Calculated properties

| formula | symmetry | case | functional | remark | result | measured |
|---|---|---|---|---|---|---|
| RbFeMo2O8 | P-3m1 | - | DFT-PBEsol | - | spin magnetic moment of Fe 3.73 μ_B | RbFeMo2O8 (P-3): ordered moment 3.9 μB (for Fe) |
| Bi$_{2}$Cs$_{3}$I$_{6}$Cl$_{3}$ | P$\bar{3}$m1 | - | LAK | - | atomic volume 44.4 Å³ per atom | - |
| DyVO4 | I41/amd | - | vdW-DF-cx | 4f levels left out | calculated energy gap 2.92 eV | optical gap 3.72 eV (roughly, at an unstated temperature, by diffuse reflectance, on a polycrystal) |
| 2H-MoSe$_{2}$ | - | - | BEEF-vdW | - | formation energy from the elements -0.63 eV per atom | formation enthalpy -234.4 kJ/mol (298 K, fluorine combustion calorimetry) |
| orthorhombic FeLaO$_{3}$ | Pnma | - | BEEF-vdW | - | cell length a 5.676 angstrom; b 7.934 angstrom; length of lattice vector c 5.587 angstrom | a = 3.931 Å (perovskite, pseudo-cubic cell parameter, on the paper's own axes) |
| TiS3 | P21/m | - | DFT (r2SCAN) | - | maximum Gamma-point phonon wavenumber with the LO-TO correction 573 cm⁻¹ | - |
| HgTlCl$_{3}$ | Pnma | - | HSEsol | - | atomic volume 27.6 Å³ per atom | - |
| Ca3Al2Si3O12 | Ia-3d | - | r²SCAN+rVV10 | - | formation energy from the elements -3.38 eV per atom | formation enthalpy -6632.8 kJ/mol (grossular, 298 K, calorimetry) |
| Ni$_{3}$B | Pnma | - | vdW-DF2 | - | formation energy from the elements -0.14 eV per atom | formation enthalpy -88.9 kJ/mol (orthorhombic, 298 K) |
| Ag$_{5}$IO$_{6}$ | R$\bar{3}$c | - | r²SCAN+D3 | - | atomic volume 13.4 Å³ per atom | volume 13.63 Å³/atom (diffraction) |
| α-MoMnO$_{4}$ | C2/m | - | r²SCAN0 | - | calculated energy gap 4.89 eV | - |
| Zr3Al | Pm-3m | - | DFT (r2SCAN) | - | binding energy per atom relative to free atoms 5.47 eV per atom | - |
| zinc-blende CuCl | - | - | BLYP | - | formation energy from the elements -0.50 eV per atom | formation enthalpy -137.2 kJ/mol (nantokite, 298 K) |
| L21 InMnNi$_{2}$ | - | - | DFT (LDA) | - | cell length a 5.878 angstrom | a = 6.071 Å (L2_1, X-ray diffraction) |
| hübnerite (WMnO4) | - | - | HSEsol | - | formation energy from the elements -2.23 eV per atom | formation enthalpy -1305 kJ/mol (monoclinic, 298 K) |
| NaOsO3 | Pnma | - | revPBE | - | calculated energy gap 0.18 eV | band gap 0.1 eV (extrapolated to 0 K, by optical conductivity) |
| alpha-Al2O3 | R-3c | - | revTPSS | - | cell length a 4.783 angstrom; length of lattice vector c 13.039 angstrom | a = 4.758, c = 12.991 Å (sapphire, 298 K) |
| delafossite CoPdO2 | R-3m | - | HSEsol | - | shear modulus of a randomly oriented polycrystal 109 GPa; Young's modulus (isotropic average) 287 GPa; isotropic Poisson's ratio 0.313; C$_{11}$ 386 GPa; C$_{12}$ 148 GPa; C$_{13}$ 152 GPa | - |
| NaSb | P21/c | on the r2SCAN+rVV10 structure | QSGW with the vertex | - | calculated energy gap 1.10 eV | band gap 0.8 eV (monoclinic, approximate) |
| Eu$_{3}$Sb$_{4}$S$_{9}$ | Pnma | - | DFT (LDA) | - | spin magnetic moment of Eu 6.66 μ_B | - |
| fluorite-type LaH$_{2}$ | - | - | PET-MAD (a learned potential that was trained on r²SCAN), at its own relaxed structure and not DFT's | - | atomic volume 15.2 Å³ per atom | volume 15.17 Å³/atom (diffraction) |
| delta-PbCsI$_{3}$ | - | cell and ions relaxed in r2SCAN+rVV10 | r²SCAN0 | - | calculated direct band gap 4.14 eV | - |
| chalcopyrite InCuTe$_{2}$ | - | - | HSE06+D3 | - | formation energy from the elements -0.33 eV per atom | formation enthalpy -107.1 kJ/mol |
| Pt | Fm-3m | - | revTPSS | - | bulk modulus K 291 GPa | bulk modulus 278.3 GPa (fcc) |
| LiAlO2 | P41212 | - | vdW-DF2 | - | atomic volume 10.9 Å³ per atom | volume 10.43 Å³/atom (345 K, diffraction) |
| rock-salt AgBr | Fm$\bar{3}$m | - | PBE+D3 | - | calculated direct band gap 2.62 eV | AgBr (phase not stated): smallest direct gap 4.44 eV (4.2 K, exciton peak plus binding energy, optical absorption) |
| MnNaF$_{3}$ | Pnma | - | rVV10 | - | cell length a 5.777 angstrom; b 8.008 angstrom; length of lattice vector c 5.533 angstrom | a = 5.747, b = 8.004, c = 5.548 Å (diffraction, on the paper's own axes) |
| rhombohedral PbCs$_{4}$Br$_{6}$ | - | - | r²SCAN0 | - | calculated direct band gap 5.70 eV | optical gap 3.6 eV (powder, 295 K, diffuse reflectance) |
| langasite-type TaGa$_{3}$Ca$_{3}$Si$_{2}$O$_{14}$ | - | - | vdW-DF3-opt2 | - | cell length a 8.114 angstrom; length of lattice vector c 4.991 angstrom | a = 8.107, c = 4.982 Å (single crystal, single-crystal X-ray diffraction) |
| hexagonal CrH | - | - | BEEF-vdW | - | bulk modulus K 244 GPa | bulk modulus 248 GPa (298 K, DAC XRD compression) |
| rhodochrosite (MnCO3) | - | - | DFT-PBE | - | spin magnetic moment of Mn 4.20 μ_B | ordered moment 5 μB (calcite, for Mn) |
| reedmergnerite (NaSi$_{3}$BO$_{8}$) | - | - | optB86b-vdW | - | C$_{33}$ 114 GPa; C$_{44}$ 55.9 GPa; C$_{66}$ 37.0 GPa | - |